{"compound": "intermetallic TaNiAu", "space_group": "C2/m", "method": "r2SCAN meta-GGA", "cell volume per atom [Å^3/atom]": 15.0}
{"compound": "intermetallic Mg₅PdCu₄", "space_group": "P4/mmm", "method": "r2SCAN meta-GGA", "cell volume per atom [Å^3/atom]": 15.3}
{"compound": "Ta3InB2", "space_group": "P63/mmc", "method": "r2SCAN meta-GGA", "cell volume per atom [Å^3/atom]": 15.0}
{"compound": "KTl₂CrBr₆ (potassium thallium chromium bromide)", "space_group": "R3̄", "method": "r²SCAN+U+rVV10", "cell volume per atom [Å^3/atom]": 32.0}
{"compound": "MnPaSe₃ (manganese protactinium selenide)", "space_group": "Cmcm", "method": "r2SCAN meta-GGA", "cell volume per atom [Å^3/atom]": 23.2}
{"compound": "K₂CdNiCl₆ (potassium cadmium nickel chloride)", "space_group": "R3̄m", "method": "r²SCAN+U+rVV10", "cell volume per atom [Å^3/atom]": 25.2}
{"compound": "YGa2Ge2", "space_group": "P-3m1", "method": "r2SCAN meta-GGA", "cell volume per atom [Å^3/atom]": 21.1}
{"compound": "intermetallic V₃Cr₂Ru₃", "space_group": "Immm", "method": "r2SCAN meta-GGA", "cell volume per atom [Å^3/atom]": 13.3}
{"compound": "CsNiMnCl₆ (cesium nickel manganese chloride)", "space_group": "C2", "method": "r²SCAN+U+rVV10", "cell volume per atom [Å^3/atom]": 29.0}
{"compound": "intermetallic SrMgAu₂Al", "space_group": "I4̄m2", "method": "r2SCAN meta-GGA", "cell volume per atom [Å^3/atom]": 22.5}
{"compound": "Lu₂Ni₁₂P₇ (lutetium nickel phosphide)", "space_group": "P6̄", "method": "r2SCAN meta-GGA", "cell volume per atom [Å^3/atom]": 12.0}
{"compound": "TbCoH₆ (terbium cobalt hydride)", "space_group": "R3̄m", "method": "r2SCAN meta-GGA", "cell volume per atom [Å^3/atom]": 7.4}
{"compound": "Rb₄(O₂)₂Cl", "space_group": "P2/m", "method": "r²SCAN+rVV10", "cell volume per atom [Å^3/atom]": 26.4}
{"compound": "intermetallic Sc₃MgNi₄", "space_group": "R3̄m", "method": "r2SCAN meta-GGA", "cell volume per atom [Å^3/atom]": 15.1}
{"compound": "intermetallic FeIrZn", "space_group": "Cmcm", "method": "r2SCAN meta-GGA", "cell volume per atom [Å^3/atom]": 13.3}
{"compound": "GdNi2Sn2", "space_group": "P4/nmm", "method": "r2SCAN meta-GGA", "cell volume per atom [Å^3/atom]": 19.3}
{"compound": "Cs₆Au₅Br (cesium gold bromide)", "space_group": "C2/m", "method": "r2SCAN meta-GGA", "cell volume per atom [Å^3/atom]": 48.3}
{"compound": "Nb₂PtSe₆ (niobium platinum selenide)", "space_group": "C2/m", "method": "r²SCAN+rVV10", "cell volume per atom [Å^3/atom]": 22.2}
{"compound": "Pb₂YInS₅ (lead yttrium indium sulfide)", "space_group": "Cmc2₁", "method": "r²SCAN+rVV10", "cell volume per atom [Å^3/atom]": 24.4}
{"compound": "intermetallic CaLaInGa", "space_group": "F4̄3m", "method": "r2SCAN meta-GGA", "cell volume per atom [Å^3/atom]": 27.8}
{"compound": "ScRhF₆ (scandium rhodium fluoride)", "space_group": "R3̄", "method": "r2SCAN meta-GGA", "cell volume per atom [Å^3/atom]": 13.2}
{"compound": "intermetallic Ca₃Ni₃Zn", "space_group": "Cmcm", "method": "r2SCAN meta-GGA", "cell volume per atom [Å^3/atom]": 19.7}
{"compound": "CuC₃N₃H₄Br", "space_group": "P1̄", "experiment": "volume 12.20 Å³/atom (203 K, diffraction)", "method": "r²SCAN+rVV10", "cell volume per atom [Å^3/atom]": 11.7}
{"compound": "intermetallic TiIr₂Cu", "space_group": "P4/mmm", "method": "r2SCAN meta-GGA", "cell volume per atom [Å^3/atom]": 13.7}
{"compound": "Nb3Ru5", "space_group": "Cmmm", "method": "r2SCAN meta-GGA", "cell volume per atom [Å^3/atom]": 15.2}
{"compound": "intermetallic Ca₃Mg₃InGa₂", "space_group": "P6̄2m", "method": "r2SCAN meta-GGA", "cell volume per atom [Å^3/atom]": 25.2}
{"compound": "Ba₂GaWO₆ (barium gallium tungsten oxide)", "space_group": "R3̄m", "method": "r²SCAN+U", "cell volume per atom [Å^3/atom]": 13.7}
{"compound": "Li₂PaNpO₆ (lithium protactinium neptunium oxide)", "space_group": "R3̄", "method": "r2SCAN meta-GGA", "cell volume per atom [Å^3/atom]": 12.9}
{"compound": "Ba₂GaBiP (barium gallium bismuth phosphide)", "space_group": "P2₁/m", "method": "r²SCAN+rVV10", "cell volume per atom [Å^3/atom]": 34.6}
{"compound": "RbSmS₄ (rubidium samarium sulfide)", "space_group": "P4/nbm", "method": "r²SCAN+rVV10", "cell volume per atom [Å^3/atom]": 24.6}
{"compound": "SrYNiTe₃ (strontium yttrium nickel telluride)", "space_group": "C2/m", "method": "r²SCAN+rVV10", "cell volume per atom [Å^3/atom]": 29.0}
{"compound": "MnZr4(PO4)6", "space_group": "R-3", "method": "r²SCAN+U", "cell volume per atom [Å^3/atom]": 14.2}